Formula, Space group, System, experiment, Method, Result
calcite-type GaBO3, R-3c, -2.4% biaxial strain in the (0001) plane, -, HSE06@PBE, calculated band-gap energy 6.42 eV
Ag3Se2, P-42_1m, lattice fixed to that of Cu3Se2, -, LAK, D(E) averaged from about 0.2 eV below to about 0.2 eV above EF 0.614 states/eV per atom
PtTe2, -, "sheet, +2.25% uniaxial strain along a shortest lattice vector", -, DFT-PBE, average nearest-neighbor distance ⟨dNN⟩ 2.712 Å; z_max − z_min of the atomic positions 2.763 Å; minimum first-shell distance around Te 2.712 Å; maximum first-shell Te–neighbour separation r_max 2.730 Å; resulting in-plane strain in the transverse direction -0.613 %
ordered TlCl0.5Br0.5, P4/mmm, -, -, DFT-r2SCAN, hole eff. mass (directional harmonic avg.) 0.464 m0
Na2Co5Ge4O14, P-1, -, -, PBE+U, mean atomic volume 13.1 A^3/atom
epsilon-ZrH2, -, at p = 8 GPa, ZrH2 (I4/mmm) at ambient pressure: volume = 9.09 Å³/atom (diffraction), DFT-PBEsol, mean atomic volume 8.5 A^3/atom
TaWS2Se2, P3m1, "biaxial ε∥ = -4.5%, (0001) plane", -, DFT (LDA), D(E) averaged from about 0.2 eV below to about 0.2 eV above EF 0.531 states/eV per atom
NbMo3N4, P-3m1, -, -, PET-OMAD-S (machine-learned potential), mean atomic volume 10.0 A^3/atom
ordered Sn0.1Ge0.8Si0.1, Cm, -, -, SevenNet-0 (machine-learned potential), wavenumber of the lowest-lying optical phonon at the Brillouin zone centre (negative if imaginary) 43.71 cm^-1
RbGaO2, Fd-3m, "biaxial ε∥ = -1%, (001) plane", -, DFT (LDA), strain energy per atom 0.414 meV/atom; mean in-plane stress (negative in compression) -0.370 GPa
CuO, P4_2/mmc, +4.5% [110]/[001] shear strain, -, PW91, D(E) averaged from about 0.2 eV below to about 0.2 eV above EF 0.561 states/eV per atom; average band velocity magnitude at EF 2.915 10⁵ m/s
ordered Hf0.25Zr0.5Ti0.25O2, P2, +2.25% [010]/[001] shear strain, -, GLLB-SC, calculated minimum vertical band gap 5.467 eV
ordered Hf0.25Zr0.75O2, I-42m, -, -, DFT-PBEsol, me* 0.78 m0
Sr3ZnO4, Pm-3m, -, -, rigid-ion Morse (force field), bulk modulus K 82 GPa
Ga2In2PSb3, R3m, -, -, DFT-PBEsol, mean atomic volume 29.4 A^3/atom
In5GaP5Sb, P3m1, -, -, DFT-r2SCAN, wavenumber of the lowest-lying optical phonon at the Brillouin zone centre (negative if imaginary) 27.32 cm^-1